DFT results

SiS2-type BeI2, +1.6% strain applied along the [001] axis
functional: PBE+D3(BJ)
lattice parameter a: 5.951 Å
length of lattice vector b: 11.19 Å
c: 6.072 Å
density: 4.318 g cm⁻³
mean nearest-neighbor separation: 2.422 Å
min. I–1NN distance: 2.422 Å
experimental value: BeI2 (Ibam): a = 6.025, b = 11.316, c = 6.035 Å (diffraction, on the paper's own axes); unstrained BeI2 (orthorhombic, Ibam): density = 4.325 g/cm³ (298 K)